Calculated properties

DFT (LDA) gives IrNiSi4 (P4/mmm, #123) a calculated band gap of 0.00 eV.
DFT-PBE gives corundum-type indium oxide (R-3c, #167) a calculated band gap of 1.21 eV. In experiments on In2O3 (R-3c), the optical gap is 3.08 eV (rhombohedral (corundum-type), from the matched diffraction card and hexagonal indexing, powder, UV-visible absorption).
DFT-PBE predicts that BaCaTi2O6 (P4mm) has a calculated band gap of 1.67 eV.
HSE06@PBE gives a free-standing 2D crystal of BiSbTe3 (+0.5% biaxial strain in its plane) a calculated band gap of 1.14 eV.
WC predicts that ordered Cd0.5Zn0.5Se0.5Te0.5 (I-4m2, #119) (remark: doubtful: the gap is so narrow that the bands may be crossed or inverted) has a calculated band gap of 0.11 eV.
DFT-HSE06 gives PbGeCO6 (P2, #3) a calculated band gap of 2.46 eV.
DFT (LDA) gives Ga2PC2 (I4/mmm, #139) (on the lattice of Ga2BC2) a calculated band gap of 0.00 eV.
HSE06@PBE gives ordered MgS0.5Se0.5 (R3m, #160) a calculated band gap of 3.66 eV.
optB88-vdW gives ordered Ge1.5Si1.5N4 (P-6, #174) (+1% uniaxial strain along [0001]) a calculated band gap of 2.86 eV.
mBJ predicts that ordered In0.5Al1.5O3 (Cm, #8) has a calculated band gap of 4.91 eV.
GLLB-SC gives a free-standing 2D crystal of tin telluride (-1.5% uniaxial strain in its plane, at right angles to a shortest lattice vector) (remark: doubtful: the k-points may have missed a band edge, or a crossing of bands) a calculated band gap of 0.84 eV.
revPBE predicts that aluminum (+2% uniaxial strain along [111], other dimensions held) has a calculated band gap of 0.00 eV. Experiment gives unstrained Al (Fm-3m) a band gap of 0 eV (a metal, no gap).
PBE0@PBE gives alpha-Ga4GeO8 a calculated band gap of 4.82 eV.
GW (G0W0 from PBE) gives wurtzite CdTe (P63mc) a calculated band gap of 1.53 eV. Experiment gives CdTe (wurtzite, P63mc) a band gap of 1.53 eV (nanostructure, micro-photoluminescence).
PBE+D3(BJ) predicts that In2S3 (R-3m) (on the lattice of Sb2S3) has a calculated band gap of 0.66 eV. In the lab, unstrained In2S3 (I41/amd) shows a band gap of 2.1 eV.
PBE0@PBE predicts that HfPtSi (F-43m, #216) (+2% biaxial strain in the (110) plane) has a calculated band gap of 1.83 eV.
DFT-PBE gives tetragonal Ba122 (-2.25% biaxial strain in the (110) plane, other dimensions held) (remark: doubtful) a calculated band gap of 0.00 eV. As measured, unstrained BaFe2As2 (phase not stated) has a band gap of 0 eV (a metal, no gap).
GW (G0W0 from PBEsol) gives cubic aluminum fluoride (-2% biaxial strain in the (001) plane) a calculated band gap of 12.52 eV. Measurements on unstrained AlF3 (R-3c) find a band gap of 11.0 eV (approximate value).
B3LYP gives anatase titanium dioxide a calculated band gap of 3.84 eV. As measured, it has a band gap of 3.26 eV (anatase).
DFT-PBEsol gives Al6N5As (P3m1) a calculated band gap of 0.00 eV.
PBE0 gives Sr2SnTiO6 (I4/m) (-1.5% biaxial strain in the (100) plane) a calculated band gap of 5.58 eV.
PBE0@PBE predicts that Pb2ZrSnO6 (Amm2, #38) (-3% biaxial strain in the (100) plane, other dimensions held) has a calculated band gap of 4.57 eV.
DFT-HSE06 predicts that Sc2GeSb2Se7 (P-3m1) (+1.5% biaxial strain in the (0001) plane, other dimensions held) has a calculated band gap of 0.79 eV.
DFT-PBEsol predicts that ordered Ba0.5Sr0.5HfO3 (P4/mmm, #123) (+2% biaxial strain in the (001) plane, other dimensions held) has a calculated band gap of 3.49 eV.
DFT-HSE06 predicts that GeSb2S2Te2 (Cm, #8) (at 0.5 GPa) (remark: doubtful: the gap is so narrow that the bands may be crossed or inverted) has a calculated band gap of 0.11 eV.
DFT-HSE06 predicts that ScLuAl2O6 (P21/c, #14) has a calculated band gap of 4.78 eV.
DFT-PBE predicts that PbCaSn2O6 (P4/mmm) (at 16 GPa) has a calculated band gap of 2.38 eV.
GW (G0W0 from PBE) gives ordered Ge0.5Si0.5O2 (Cmmm, #65) a calculated band gap of 5.18 eV.
DFT-PBE gives CuZnO2 (P3m1, #156) (at 10 GPa) a calculated band gap of 0.00 eV.
GW (G0W0 from LDA) predicts that B2 barium sulfide has a calculated band gap of 2.81 eV. In experiments on BaS (phase not stated), the band gap is 3.81 eV (2 K, indirect, X-Γ).
DFT-PBEsol gives ordered In0.5Al0.5Te (R-3m, #166) (on the lattice of LiAlTe2) a calculated band gap of 0.00 eV.
RPBE gives cadmium germanium arsenide (Amm2, #38) (+2% biaxial strain in the (001) plane) a calculated band gap of 0.00 eV. Experimentally, unstrained CdGeAs2 (phase not stated) has a band gap of 0.53 eV (crystalline state, from electrical measurements).